With HSE06@PBE, we obtain for a (100) slab of monoclinic AlGaS$_3$ (C2/m) (15.1 Å film) an E$_{vac}$ − E$_{VBM}$ of 6.9 eV. Calculations on the (001) surface of CoNiAl2 (P21) (18.3 Å film) with vdW-DF2 yield an electron work function of 4.4 eV. Calculations on tetragonal Si$_2$CSn (I$\bar{4}$2d) with DFT-LDA yield a cell volume per atom of 16 Å^3/atom. Calculations on tetragonal ordered MgSe$_{0.5}$S$_{0.5}$ (P4/mmm) with DFT-LDA yield a cell volume per atom of 19 Å^3/atom. With MACE-MPA-0 (machine-learned potential), we obtain for rhombohedral ordered In$_{0.2}$Ga$_{0.8}$P (R3m) an E$_{form}$ of -0.4 eV atom⁻¹. With r2SCAN+rVV10, we obtain for a sheet of SnSSe (P21/m) (1 layer) an E$_{vac}$ − E$_{VBM}$ of 6.5 eV. Calculations on rhombohedral Zn$_3$Hg$_2$S$_4$Se (R3m) with Stillinger-Weber (force field) yield a cell volume per atom of 22 Å^3/atom. With AM05, we obtain for a Zn substitutional on Mg in tetragonal MgAu$_2$ (I4/mmm) (11.1% Zn) a near-Fermi-level density of states (DOS, window half-width ≈ 0.4 eV) of 0.302 states/eV per atom. Calculations on the (11-20) surface of ZnAl3C3 (R3m) (8.4 Å film) with DFT-LDA (remark: doubtful: it includes the strain energy of another functional's geometry) yield a surface energy per unit area of 2.0 J m⁻². With PBE+D3(BJ), we obtain for a freestanding sheet of rhombohedral CrSiTe$_3$ (chromium silicon tritelluride) (R$\bar{3}$) (1 layer) an average distance from each atom to its closest neighbor of 2.523 Å, a z$_{max}$ − z$_{min}$ of the atomic positions of 3.459 Å and a length of lattice vector a of 6.732 Å. With DFT (PBEsol), we obtain for a neutral vacant Pt site in monoclinic PdPtTe$_4$ (P2$_1$/c) (24-atom cell, from the pure elements) a formation energy of 0.9 eV. With DFT (PBEsol), we obtain for tetragonal Al$_4$CuRh (I422) (remark: doubtful) a near-Fermi-level density of states (DOS, window half-width ≈ 0.2 eV) of 0.389 states/eV per atom. Calculations on a (010) slab of orthorhombic Si$_3$GeSn$_2$ (Imm2) (8.3 Å film, hydrogen-capped) with PET-OMAD-S (machine-learned potential) yield an E$_{surf}$ with the bulk solid and H$_2$ molecules as reference states of 0.257 J m⁻². With DFT (PBEsol), we obtain for MnP-type platinum monosilicide a near-Fermi-level density of states (DOS, window half-width ≈ 0.4 eV) of 0.235 states/eV per atom. Calculations on ScIn3O6 (Cm) with DFT-LDA yield an effective mass of electrons of 0.25 mₑ. With DFT (PBE), we obtain for MgZnGe4O10 (Amm2) a Hill shear modulus of 66.82 GPa, a Young's modulus E in the Hill approximation of 176.3 GPa, a highest zone-center phonon frequency of the computed cell of 809.7 cm⁻¹, an excess enthalpy over a mechanical mixture of Cmcm MgGe$_2$O$_5$ and Cmcm ZnGe$_2$O$_5$ of 0.241 meV/atom, a ν$_{VRH}$ of 0.320 and a longitudinal wave velocity of the polycrystalline aggregate of 7.064 km/s. Calculations on InGaNAs (R3m) with PET-MAD-S 1.6 (machine-learned potential) yield a cell volume per atom of 19 Å^3/atom. With DFT (PBE), we obtain for a (11$\bar{2}$0) slab of YScN$_2$ (about 8 Å thick) a CBM depth below vacuum of 1.3 eV. With DFT (PBEsol), we obtain for a Se substitutional on Br in tetragonal Cs$_2$PdBr$_4$ (cesium tetrabromopalladate) (P4/mmm) (1 in 16) a total spin moment per cell of 1 Bohr magnetons and a highest spin moment of any atom of 0.452 Bohr magnetons. Calculations on monoclinic GaIn$_5$P$_3$Sb$_3$ (Pm) with DFT (PBEsol) yield an E$_{form}$ of -0.1 eV atom⁻¹. With rev-vdW-DF2, we obtain for a neutral vacant S site in hexagonal MoNbS$_2$Se$_2$ (P$\bar{6}$m2) (24-atom cell, from the pure elements) (remark: doubtful: it includes the strain energy of another functional's geometry) a formation energy of 3.0 eV. With vdW-DF-C09, we obtain for a (11$\bar{2}$0) slab of rhombohedral ScAlO$_3$ (scandium orthoaluminate) (R3c) (7.6 Å film) (remark: doubtful: it includes the strain energy of another functional's geometry) a surface energy per unit area of 2.0 J m⁻². With DFT (PBE), we obtain for neutral interstitial H in rock salt scandium mononitride (Fm$\bar{3}$m) (32-atom cell, Sc-rich) a formation energy of 0.9 eV. Calculations on c-elemental silicon with r2SCAN meta-GGA yield a cell volume per atom of 20 Å^3/atom. Measurements on Si (Fd-3m) find a volume of 20.02 Å³/atom (diffraction).